First-principles data

crystal; symmetry; case; theory; remark; result; measured
AlBP2; Pmn2_1; gallium atom occupying an aluminum lattice site, 1 out of 8; HISS; -; "calculated width of the largest electronic gap close to EF 1.450 eV; calculated occupied-unoccupied gap 1.450 eV"; -
calcium indium nitride (Ca3InN3); P6_3/m; neutral calcium-site vacancy, cell size N_atoms = 28; DSH; doubtful; "calculated width of the largest electronic gap close to EF 1.729 eV; calculated occupied-unoccupied gap 1.729 eV"; -
KHS; Cmcm; P substituting for S, 1 in 8; HSE06 hybrid DFT; -; "calculated width of the largest electronic gap close to EF 1.685 eV; calculated occupied-unoccupied gap 1.583 eV; total spin magnetic moment of the cell 1 Bohr magnetons; largest local spin magnetic moment μ_spin 0.357 Bohr magnetons"; -
Li3BiO4; P2/c; F substituting for O (6-fold site), 12.5% F; r²SCAN+D3(BJ); -; "calculated width of the largest electronic gap close to EF 1.862 eV; calculated occupied-unoccupied gap 0.000 eV"; -
barium cadmium antimonide (Ba2Cd2Sb3); C2/m; silver atom occupying a cadmium lattice site (site 1 of 2), 25% Ag substitution; HSE06 hybrid DFT; -; "calculated width of the largest electronic gap close to EF 0.289 eV; calculated occupied-unoccupied gap 0.000 eV"; -
ordered In0.75Al0.25P0.5Sb0.5; Fmm2; -; revPBE0; -; "calculated width of the largest electronic gap close to EF 1.363 eV; calculated occupied-unoccupied gap 1.363 eV"; -
InNbO4; P2/c; -; r²SCAN+D3(BJ); -; "calculated width of the largest electronic gap close to EF 3.804 eV; calculated occupied-unoccupied gap 3.804 eV"; -
ilmenite cadmium metastannate; -; zirconium atom occupying a tin lattice site, 12.5% Zr substitution; WC; -; "calculated width of the largest electronic gap close to EF 1.407 eV; calculated occupied-unoccupied gap 1.407 eV"; undoped CdSnO3 (ilmenite, R-3): band gap 3.07 eV
Cd6S5Se; Cm; neutral Cd vacancy (site 3 of 6), 36-atom cell; r2SCAN meta-GGA; doubtful: the moment doesn't fit the electron count, so bands are partly filled on this k-mesh; "calculated width of the largest electronic gap close to EF 1.511 eV; calculated occupied-unoccupied gap 0.000 eV"; -
La2YLu3O9; P3m1; S substituting for O (site 7 of 9), 11.1% S; DFT (PBEsol); -; "calculated width of the largest electronic gap close to EF 2.765 eV; calculated occupied-unoccupied gap 2.765 eV"; -
ordered Pb2SnSe2.5Te0.5; P3m1; neutral lead-site vacancy (site 2 of 4), cell size N_atoms = 36; HSE06 hybrid DFT; -; calculated width of the largest electronic gap close to EF 0.532 eV; -
SiSSe; Cmmm; As substituting for Se, 1 in 16; HSE12s; doubtful; calculated width of the largest electronic gap close to EF 1.839 eV; -
lead mercury telluride (Pb7HgTe8); Pmmm; neutral lead-site vacancy (site 4 of 4), cell size N_atoms = 32; HSE06 hybrid DFT; -; "calculated width of the largest electronic gap close to EF 0.404 eV; calculated occupied-unoccupied gap 0.000 eV"; -
clinopyroxene magnesium metagermanate; C2/c; nickel atom occupying a magnesium lattice site (site 1 of 2), 1 out of 8; HSE06 hybrid DFT; -; "calculated width of the largest electronic gap close to EF 4.379 eV; calculated occupied-unoccupied gap 4.379 eV; total spin magnetic moment of the cell 2 Bohr magnetons; largest local spin magnetic moment μ_spin 1.754 Bohr magnetons"; undoped MgGeO3 (Pbca): optical gap 5.68 eV (polycrystal, 295 K, diffuse reflectance)
lithium zinc germanate (Li2ZnGeO4); Pmn2_1; neutral lithium-site vacancy, cell size N_atoms = 32; HSE06 hybrid DFT; -; "calculated width of the largest electronic gap close to EF 4.237 eV; calculated occupied-unoccupied gap 0.286 eV; total spin magnetic moment of the cell 1 Bohr magnetons; largest local spin magnetic moment μ_spin 0.404 Bohr magnetons"; -
MgCd5S2Te4; Cm; neutral Mg interstitial, 24-atom cell; GW (G0W0@r²SCAN); -; "calculated width of the largest electronic gap close to EF 1.232 eV; calculated occupied-unoccupied gap 1.232 eV"; -
two-layer pseudowollastonite (calcium metasilicate); -; silver atom occupying a calcium lattice site (site 2 of 2), 1 out of 6; AM05; -; "calculated width of the largest electronic gap close to EF 3.422 eV; calculated occupied-unoccupied gap 0.464 eV"; -
OsSbTe; P2_1/c; ruthenium atom occupying an osmium lattice site, 1 out of 16; r2SCAN meta-GGA; -; "calculated width of the largest electronic gap close to EF 0.949 eV; calculated occupied-unoccupied gap 0.949 eV"; -
barium hafnium iron oxide (Ba3HfFe2O9); P-3m1; neutral oxygen-site vacancy (next to 1 Fe and 1 Hf), cell size N_atoms = 30; r2SCAN meta-GGA; -; "calculated width of the largest electronic gap close to EF 0.212 eV; calculated occupied-unoccupied gap 0.000 eV"; -
SnHf3S4Se4; P3m1; -; r²SCAN+D3(BJ); -; "calculated width of the largest electronic gap close to EF 0.914 eV; calculated occupied-unoccupied gap 0.914 eV"; -
Sn2Pb3Se4Te; Cm; -; r2SCAN meta-GGA; doubtful: the cell's symmetry or starting geometry may have kept it from a lower structure; "calculated width of the largest electronic gap close to EF 0.292 eV; calculated occupied-unoccupied gap 0.292 eV"; -
InGa3P3As; Pm; neutral Ga vacancy (site 3 of 3), 32-atom cell; vdW-DF-cx; -; "calculated width of the largest electronic gap close to EF 0.967 eV; calculated occupied-unoccupied gap 0.000 eV"; -
GeS2; Fdd2; Cd substituting for Ge (site 1 of 2), 1 in 12; DD-r²SCANH; -; "calculated width of the largest electronic gap close to EF 3.886 eV; calculated occupied-unoccupied gap 3.886 eV"; undoped GeS2 (phase not stated): band gap 3.4 eV
Sn6SiO8; F-43m; selenium atom occupying a tin lattice site, 16.7% Se substitution; rev-vdW-DF2; doubtful: the cell's symmetry or starting geometry may have kept it from a lower structure; "calculated width of the largest electronic gap close to EF 0.653 eV; calculated occupied-unoccupied gap 0.653 eV"; -